Computed values

At the PET-OMat-S (machine-learned potential) level, Pb$_4$Ti$_2$Sb$_2$O$_{13}$ (space group Imm2) (-1.5% biaxial strain in the (100) plane) shows an energy relative to the unstrained cell of 4.857 meV/atom and a mean in-plane stress, positive in tension of -3.805 GPa.
According to r2SCAN, polar orthorhombic hafnium oxide (space group Pca2$_1$) (at 7.5 GPa) has a lattice constant a of 5.171 Å, a lattice constant b of 4.962 Å, a lattice constant c of 4.980 Å, a density of 10.94 g/cm³, a mean distance to the nearest neighbour of 2.039 Å and a shortest distance from O to its first shell of neighbours of 2.011 Å. When HfO2 (tetragonal, P42/nmc) at ambient pressure is measured, the density is 10.01 g/cm³ (high-temperature phase).
At the PBEsol level, AuZnGa4 (space group Pmn21) (remark: doubtful: the average over energy may be far from the value at the Fermi level itself, and can even change the other way) shows a density of states within about 0.4 eV of the Fermi level of 0.318 states/eV per atom.
According to PBE, brunogeierite (GeFe$_2$O$_4$) has a volume of 10.8 Å³/atom. As measured, it has a volume of 10.63 Å³/atom (diffraction).
At the r2SCAN level, La$_5$In$_3$ (space group P6$_3$/mcm) shows a volume of 34.9 Å³/atom.
At the PET-MAD-S 1.6 (machine-learned potential) level, Zr$_3$Ti$_3$C$_2$N$_4$ (space group Cm) (+1% uniaxial strain along [010]) shows an energy relative to the unstrained cell of 1.173 meV/atom and a uniaxial stress, positive in tension of 3.507 GPa.
According to GFN1-xTB (tight binding), a two-dimensional crystal of PtZrSSe$_3$ (+1.5% biaxial strain in its plane) has an energy relative to the unstrained cell of 2.900 meV/atom and a mean in-plane stress, positive in tension of 0.802 N/m.
According to PBE+D3(BJ), 2H-tungsten diselenide (-3% biaxial strain in the (0001) plane) has a hole mass (harmonic mean over directions) of 0.567 m_e, an energy relative to the unstrained cell of 28.15 meV/atom and a mean in-plane stress, positive in tension of -7.905 GPa. In experiments on WSe2 (monolayer, P63/mmc), the hole mass is 0.45 m_e (monolayer, temperature dependence of Shubnikov-de Haas oscillation amplitude).
At the LDA level, SnGeP$_2$ (space group I$\bar{4}$2d) shows a calculated band gap of 0.00 eV.
According to r2SCAN, HfTi$_3$N$_2$ (space group Pmn2$_1$) has a volume of 13.1 Å³/atom.
According to r2SCAN+SOC, Sr3NBi (space group Pm-3m) has a calculated smallest direct gap of 0.384 eV. As measured, it has a band gap of 0.89 eV (powder, diffuse reflectance).
At the PBEsol level, MgBi (space group P$\bar{6}$m2) (+1% biaxial strain in the (0001) plane) shows a lattice constant a of 3.683 Å, a lattice constant c of 4.604 Å, a density of 7.162 g/cm³, a mean distance to the nearest neighbour of 3.134 Å, a shortest distance from Bi to its first shell of neighbours of 3.134 Å and a longest distance from Bi to its first shell of neighbours of 3.134 Å.